compound & space group & method & theoretical E$_g$ (direct) [eV] & expt. \\
\hline
YTaN$_2$O & #12 & DD-r2SCANH & 1.640 & YTaN2O (alloy, Pnma): band gap = 2.1 eV (diffuse reflectance) \\